Simulation summary

At the GGA-PBEsol level, Sn₂CGe [P3m1, no. 156] shows a density of states within about 0.2 eV of the Fermi level of 0.233 states/eV per atom and a mean Fermi velocity of 3.899 10⁵ m/s.

At the RPBE level, an atomically thin sheet of gallium(II) sulfide (GaS) (both in-plane lattice constants changed by +1.2%) (remark: without LO-TO splitting) shows a top optical phonon of 340 cm-1.

According to PBE+D3(BJ), NbS₂Cl₂ [C2/m, no. 12] ([100] axis strained by -2.4%, remaining dimensions unchanged) has a calculated band gap of 1.27 eV. As measured, unstrained NbS2Cl2 (C2/m) has a band gap of 1.89 eV (single crystal, 298 K, indirect, optical absorption).

At the PET-OMat-S (machine-learned potential) level, Zn₃Mg₂O₅ [R3m, no. 160] (under biaxial strain of +0.8% in the (0001) plane) shows a volume of 12.5 Å³/atom.

At the LDA+SOC level, SnHfS₄ [P3̄m1, no. 164] (under an applied pressure of 2 GPa) shows a hole mass (harmonic mean over directions) of 0.540 m_e.

According to HSE, AlScBi₂O₆ [P4/mmm, no. 123] has a calculated band gap of 1.84 eV.

According to DFT-LDA, ReMo₂HfS₈ [P3m1, no. 156] (under uniaxial strain of -4.5% in the [0001] direction) has a net moment of 0.00 μB/atom.

At the DFT-LDA level, cubic indium nitride shows a bulk modulus of 137 GPa. Experiment gives InN (wurtzite, P63mc) a bulk modulus of 125 GPa (X-ray diffraction).

According to GGA-PBE, AgSbTi₂O₆ [R3, no. 146] (under biaxial strain of -2.25% in the (0001) plane, other dimensions fixed) has a hole mass (harmonic mean over directions) of 1.479 m_e, an energy relative to the unstrained cell of 11.32 meV/atom and a mean in-plane stress, positive in tension of -5.855 GPa.

At the PET-OMat-S (machine-learned potential) level, Zn₅FeTe₆ [P3m1, no. 156] shows a lowest optical phonon at the zone centre (negative if imaginary) of 22.03 cm⁻¹.

At the GGA-PBE level, an atomically thin sheet of indium monotelluride (InTe) (both in-plane lattice constants changed by +1%) shows a lowest optical phonon at the zone centre (negative if imaginary) of 31.10 cm⁻¹.

According to GGA-PBEsol, magnesium telluride (MgTe) [Fm3̄m, no. 225] (under biaxial strain of +1% in the (001) plane) has an energy relative to the unstrained cell of 1.693 meV/atom and a mean in-plane stress, positive in tension of 1.050 GPa.

At the GGA-PBE level, KSbSe2 [P2/c] (+4.5% uniaxial strain along [001]) shows a mean electron mass of 0.40 m_e.

At the PET-OMAD-S (machine-learned potential) level, Re2SSe3 [P3m1] (remark: doubtful: it includes the strain energy of another functional's geometry) shows an energy of formation of -0.18 eV/atom.

At the GGA-PBEsol level, La3Si7 [Cmmm] (on the lattice of La3Ge7) shows a density of states within about 0.2 eV of the Fermi level of 0.557 states/eV per atom.

According to GGA-PBEsol, WVN₂ [Imm2, no. 44] (under uniaxial strain of -2% in the [100] direction) has a calculated band gap of 0.00 eV.

According to GGA-PBE, cubic perovskite PbSnO3 [Pm-3m] (remark: doubtful) has a calculated band gap of 1.15 eV. In the lab, PbSnO3 (Fd-3m) shows a band gap of 2.8 eV (powder, UV-vis diffuse reflectance).

According to rSCAN, an atomically thin sheet of FeCrBr₆ (remark: not the ground state) has a largest spin moment on one atom of 3.909 μB.

At the GGA-PBEsol level, GaLi₂LaO₄ [C2/m, no. 12] (under an applied pressure of 10 GPa) shows a mean electron mass of 0.48 m_e.

At the GGA-PBEsol level, SnMgSTe [P4/mmm, no. 123] (under an applied pressure of 2 GPa) shows a density of states within about 0.2 eV of the Fermi level of 0.103 states/eV per atom.

At the revTPSS level, Zr₂TaC₃ [I4/mmm, no. 139] (remark: doubtful: it includes the strain energy of another functional's geometry) shows an energy of formation of -0.95 eV/atom.

At the PET-MAD-S 1.6 (machine-learned potential) level, 2H-indium arsenide shows an elastic constant C44 of 22.56 GPa, a Poisson's ratio (Hill average) of 0.294, a Vickers hardness (empirical estimate) of 4.055 GPa, a longitudinal speed of sound in a polycrystal of 4.076 km/s, a transverse speed of sound in a polycrystal of 2.201 km/s and an elastic Debye temperature of 239.7 K. In the lab, InAs (F-43m) shows a Poisson's ratio of 0.3, a nanoindentation hardness of 5 GPa, a longitudinal speed of sound of 4.2 km/s, a transverse speed of sound of 2.35 km/s and a Debye temperature of 249 K (bulk value).

At the GGA-PBEsol level, ZnNi₃Fe₂ [P4/mmm, no. 123] (remark: doubtful) shows a net moment of 1.08 μB/atom.

At the r²SCAN level, AlBNSb [Cm, no. 8] (under uniaxial strain of -1.5% in the [010] direction) shows a lattice constant a of 16.81 Å, a lattice constant b of 3.073 Å, a lattice constant c of 4.879 Å, a density of 4.594 g/cm³, a mean distance to the nearest neighbour of 1.863 Å and a shortest distance from Sb to its first shell of neighbours of 2.235 Å.

According to DFT-LDA, InMgP₂C₂ [Pmm2, no. 25] has a volume of 16.6 Å³/atom.

At the MACE-MPA-0 (machine-learned potential) level, Cd₄SbB₃O₁₀ [Cm, no. 8] shows a volume of 12.8 Å³/atom.

According to PET-OMat-S (machine-learned potential), ReSnS₂Se₂ [P3m1, no. 156] (remark: doubtful: it includes the strain energy of another functional's geometry) has an energy of formation of -0.06 eV/atom.

At the PET-OMAD-S (machine-learned potential) level, Re₃Sb₂S₃ [P6̄2m, no. 189] (remark: without LO-TO splitting) shows a top optical phonon of 400 cm-1.

At the r²SCAN level, InNbO4 [Cmmm] shows a calculated band gap of 2.52 eV.

According to MEAM (force field), Ni₂FeMn [Pmmm, no. 47] (under biaxial strain of +2.4% in the (001) plane, other dimensions fixed) (remark: not the ground state) has an energy relative to the unstrained cell of 15.63 meV/atom and a mean in-plane stress, positive in tension of 8.455 GPa.

At the HSE06+D3(BJ) level, Al₂GaBN₄ [P6̄m2, no. 187] (under an applied pressure of 4 GPa) shows a calculated band gap of 3.20 eV.

At the DFT-LDA level, Pb₃GeSe₄ [P4/mmm, no. 123] (remark: without LO-TO splitting) shows a top optical phonon of 159 cm-1.